With GGA-PBEsol, we obtain for CaMn2Se3 (space group P-3m1) (remark: not the ground state) an energy of formation of -0.77 eV/atom.
Calculations on LiErSe2 (space group R-3m) with HSEsol yield a net moment of 0.75 μB/atom.
With GGA-PBE, we obtain for BC2N (space group Pmm2) (+3% uniaxial strain along [010]) a longest distance from C to its first shell of neighbours of 1.616 Å and a mean transverse strain of -0.222 %.
Calculations on Ga3AlN4 (space group Pm) (Pm order with 42% unlike pairs) with GGA-PBEsol yield a volume of 11.1 Å³/atom.
With revPBE, we obtain for a 2D sheet of HfSnSeS3 (-0.8% uniaxial strain in its plane, at right angles to a shortest lattice vector) an ionization energy of 6.31 eV.
Calculations on Hf3W2Si3 (space group P63/mcm) with GGA-PBEsol yield an energy of formation of -0.67 eV/atom.
Calculations on Mo3InTe3 (space group P63/m) with r²SCAN yield a volume of 26.2 Å³/atom.
In the lab, unstrained WSnO4 (Pnna) shows a volume of 13.65 Å³/atom (diffraction). Calculations on WSnO4 (space group Pnna) (-2.4% biaxial strain in the (010) plane) with r²SCAN yield a volume of 13.3 Å³/atom.
With r²SCAN, we obtain for ZrVMo2 (space group P2/m) a transverse speed of sound in a polycrystal of 2.375 km/s and an elastic Debye temperature of 314.2 K.
With GGA-PBE, we obtain for ordered SnS0.4Se0.6 (space group C2/m) a volume of 27.2 Å³/atom.
Calculations on Zr2Ir (space group I4/mcm) (-0.5% biaxial strain in the (001) plane) with r²SCAN yield a volume of 20.3 Å³/atom.
With GGA-PBEsol, we obtain for Sr2Cl2BrI (space group R3m) (+2.4% biaxial strain in the (0001) plane) a hole mass (harmonic mean over directions) of 1.598 m_e, an energy relative to the unstrained cell of 3.056 meV/atom and a mean in-plane stress, positive in tension of 0.592 GPa.